Calculations on ZnMgI3Br in P1 with r²SCAN+D3(BJ) yield a formation energy per atom of -1.2 eV/atom. With HISS, we obtain for MnV2 in I4/mmm (-1% isotropic strain within the (110) plane) a density of states within about 0.2 eV of the Fermi energy of 0.346 states/eV per atom, an average Fermi velocity of 5.785 10⁵ m/s, an elastic strain energy of 3.395 meV per atom and a mean in-plane stress σ∥ (positive = tensile) of -4.646 GPa. Calculations on HfTi3CN3 in P4mm with GGA-PBEsol yield an average volume per atom of 10 Å³ per atom. With r2SCAN meta-GGA, we obtain for GaZnTaGe in I-4m2 a lowest optical phonon frequency at Γ (imaginary shown as negative) of 53.41 cm^-1, an e-ph resistivity at 300 K (I ∥ ab) of 41.86 uOhm cm, a phonon-induced electrical resistivity in the c direction at 300 K of 45.08 uOhm cm, a λ of 0.561 and an electron MFP at 300 K of 4.480 nm. Calculations on Ta2CB in P-6m2 with GGA-PBEsol yield a bulk modulus B of 233 GPa. With r²SCAN50, we obtain for Ta2SrS5O in Cm (uniaxial [001] strain of -1%) a calculated band-gap energy of 4.5 eV. Calculations on Cs2NaLuF6 in Fm-3m with DD-RSH-CAM yield a calculated minimum direct band gap of 13.06 eV. Calculations on Ba2SrZnS4 in P2/m with r2SCAN meta-GGA yield a lowest optical phonon frequency at Γ (imaginary shown as negative) of -86.31 cm^-1, a direction-averaged optical dielectric constant of 5.306 and a directionally averaged long-wavelength refractive index of 2.304. Calculations on Co2AgAl in P3m1 (+1% uniaxial strain along [1-100]) with EAM (force field) (remark: without LO-TO splitting) yield an ω_max(Γ) of 295 cm^-1. Calculations on Ti2TaS5Se in P3m1 with DFT-LDA yield a formation energy per atom of -1.2 eV/atom. With GGA-PBEsol, we obtain for KLaSrSSe2 in Cmcm an electron effective mass m* of 0.72 m_0. With WC, we obtain for Mg3Y3AgSi2 in P-62m a density of states within about 0.2 eV of the Fermi energy of 0.348 states/eV per atom. With MS2, we obtain for SnGaO3 in P-31m a calculated minimum direct band gap of 1.752 eV. Calculations on Ga2IrRuLa in I-4m2 with HSE06 hybrid DFT yield a density of states within about 0.2 eV of the Fermi energy of 0.248 states/eV per atom, a Voigt–Reuss–Hill shear modulus of 46.18 GPa, a polycrystalline Young's modulus (Hill) of 122.8 GPa, an elastic stiffness c11 of 218.3 GPa, an elastic stiffness c12 of 87.52 GPa and an elastic stiffness c13 of 77.51 GPa. With GGA-PBEsol, we obtain for La4MgCa5 in P2/m (remark: doubtful: the cell and its end members may not have kept one structure) a mixing energy relative to Ca3La2 and Mg3La2 in the R-3m structure of -1.624 meV per atom. Calculations on Zn4CuPt in C2/m with GGA-PBEsol yield an average volume per atom of 13 Å³ per atom. With HSE06 hybrid DFT, we obtain for ReB2 in P63/mmc a lowest optical phonon frequency at Γ (imaginary shown as negative) of 34.23 cm^-1. With DFT-LDA, we obtain for zincblende MgSe an average volume per atom of 25 Å³ per atom. Experiment gives In2Au (Fm-3m) a volume of 22.91 Å³/atom (diffraction). With OFR2, we obtain for blue gold (In2Au) an average volume per atom of 23 Å³ per atom. Calculations on BiTlF4 in P4/mmm with r2SCAN meta-GGA yield a calculated band-gap energy of 4.0 eV. With AM05, we obtain for Al2MgBa2As4 in C2/m (remark: doubtful: it includes the strain energy of another functional's geometry) a formation energy per atom of -0.8 eV/atom. Calculations on WCs2O2S2 in C2/c (-2.25% isotropic strain within the (001) plane) with r2SCAN meta-GGA yield a strain perpendicular to the (001) plane of 1.510 %. With r2SCAN meta-GGA, we obtain for CoMnTe in F-43m (remark: without LO-TO splitting) an ω_max(Γ) of 240 cm^-1. Calculations on Fe8Co2GaSn in I4/mmm with r2SCAN meta-GGA yield a net magnetization of 2.1 μB per atom. Calculations on Co5NiTi in P4/mmm with BEEF-vdW yield a calculated band-gap energy of 0.0 eV. With PBEsol+DMFT, we obtain for NbAs2 in P6422 a largest paramagnetic-state d-shell local moment at long times of 0.111 Bohr magnetons, a largest instantaneous d-shell moment m_inst of 1.733 Bohr magnetons and a quasiparticle mass enhancement of 1.070. Calculations on NiMoTi2 in P4/mmm with PET-OMat-S (machine-learned potential) yield an average volume per atom of 15 Å³ per atom. Calculations on Ga2AlB3N2P4 in Cm (-0.75% biaxial strain in the (001) plane) with r2SCAN meta-GGA yield an average volume per atom of 13 Å³ per atom. Calculations on hexagonal TiZnO3 (+2.4% equibiaxial strain in (0001), other strain components zero) with SG4 yield an elastic strain energy of 17.00 meV per atom and a mean in-plane stress σ∥ (positive = tensile) of 10.85 GPa. With r2SCAN meta-GGA, we obtain for AlLiCs2Cl6 in Fm-3m (pressure: 1.5 GPa) an average volume per atom of 24 Å³ per atom. With WC, we obtain for InSc in P4/mmm a density of states within about 0.2 eV of the Fermi energy of 1.015 states/eV per atom and an average Fermi velocity of 2.893 10⁵ m/s. Calculations on LaZrSbO6 in P312 with DD-r²SCANH yield a calculated band-gap energy of 6.2 eV.